Simulation summary

Task: estimate the LDA result for Pb2Hg2S3Se (space group P3m1) (at 4.5 GPa).
Answer: theoretical E_g 0.29 eV

Task: estimate the HSE result for MgBe2Zn3Se6 (space group P31m).
Answer: theoretical E_g 3.44 eV

Q: What does GGA-PBEsol give for TiGeO4 (space group F-43m)?
A: The minimum optical phonon frequency ω_min at the Γ point (imaginary modes negative) is -55.27 cm⁻¹.

Q: What does r²SCAN give for HfTaN (space group Pm)?
A: The theoretical E_g is 0.00 eV.

Task: estimate the PET-OMat-S+D3(BJ) (machine-learned potential) result for a sheet of SnMgO2 (-1.5% uniaxial strain along the shortest lattice vector).
Answer: energy difference ΔE with respect to the unstrained lattice 0.981 meV atom⁻¹ and 2D uniaxial stress σ (positive in tension) -0.535 N/m

Task: estimate the WC result for NiAs-type AuSn (+1.5% [0001]/[11-20] shear strain).
Answer: mean density of states in a window of roughly ±0.2 eV centred on E_F 0.319 states/eV per atom and mean Fermi speed 11.38 10⁵ m/s

Experiment gives unstrained ZnSiO3 (C2/c) a volume of 11.05 Å³/atom (diffraction).
Q: What does SevenNet-0 (machine-learned potential) give for ZnSiO3 (space group Ibam) (+0.5% uniaxial strain parallel to [010])?
A: The average volume per atom is 14.5 Å3/atom.

Q: What does GGA-PBEsol give for spinel CuV2S4?
A: The net magnetic moment μ is 0.39 Bohr magnetons per atom.